Calculated properties

r2SCAN run on CaCdSn (F-43m) finished: net magnetic moment = 0.00 μB/atom
r2SCAN run on CaMn4Sn2 (P42/mnm) finished: largest atomic moment = 3.93 μB, magnetisation = 0.00 T, size of the spin polarisation at Fermi level = 0.0 %, lead of parallel spins over the best other order = -104 meV per magnetic atom
r²SCAN+U fit to orders run on FeSbOF6 (Cc), transition: Néel finished: Curie-Weiss temperature by the fit to orders = -31 K, magnon bandwidth by the fit to orders = 2 meV, magnon speed by the fit to orders = 0.9 km/s
PBE run on FeSb3 (R-3c) finished: volume = 23.2 Å³/atom
r2SCAN run on orthorhombic MnCoSi (Pnma) finished: volume = 12.0 Å³/atom; vs expt.: volume = 12.34 Å³/atom (diffraction)
r2SCAN run on PmMg2Zn4 (I4/mmm) finished: formation energy = -0.25 eV/atom
r2SCAN run on Au4In3Sn5 (P21) finished: density = 9.73 g/cm³, energy above competing phases = 49 meV/atom, cohesive energy = 3.23 eV/atom, states at Fermi level = 0.39 per eV per atom
r2SCAN run on CsLuMnTe3 (Cmcm) finished: calculated band gap = 1.86 eV
r2SCAN run on BaCdS2 (Pnma) finished: bulk modulus = 32 GPa
HSE06+D3 run on KPbNbTcO6 (F-43m) finished: density = 7.19 g/cm³
PBE run on LiBC (P63/mmc) finished: net magnetic moment = 0.00 μB/atom
r2SCAN run on La2MgAl2 (Cmmm) finished: density = 4.25 g/cm³, cohesive energy = 3.68 eV/atom, states at Fermi level = 1.09 per eV per atom
r2SCAN run on AgMn2FeTe4 (P2221) finished: density = 5.35 g/cm³, cohesive energy = 3.21 eV/atom
r2SCAN run on LaTiOsO6 (C2/m) finished: volume = 12.9 Å³/atom
r2SCAN run on YNiZn (P63/mmc) finished: net magnetic moment = 0.00 μB/atom
r²SCAN+rVV10 run on Ca3CCl2 (Immm) finished: formation energy = -1.43 eV/atom
PBE run on BaHg2As2 (P-3m1) finished: volume = 28.7 Å³/atom
r²SCAN+rVV10 run on CsSrTeCl (P4/mmm) finished: density = 4.09 g/cm³, cohesive energy = 3.77 eV/atom
r²SCAN+rVV10 run on B2P3 (Cm) finished: net magnetic moment = 0.00 μB/atom
r²SCAN+U run on RbAgMnO3 (P21/m) finished: largest atomic moment = 2.60 μB, magnetisation = 0.00 T, lead of parallel spins over the best other order = -68 meV per magnetic atom
r2SCAN run on BaRu2B2 (I4/mmm) finished: formation energy = -0.36 eV/atom
r2SCAN run on Sc7Mg3Zr2Si8 (P2/m) finished: formation energy = -0.73 eV/atom
r²SCAN+U run on Al7CrO10(OH)4 (P1) finished: density = 3.88 g/cm³, energy above competing phases = 30 meV/atom
r2SCAN run on BaHfF6 (barium hexafluorohafnate) (R-3) finished: density = 6.02 g/cm³, energy above competing phases = 30 meV/atom, cohesive energy = 5.87 eV/atom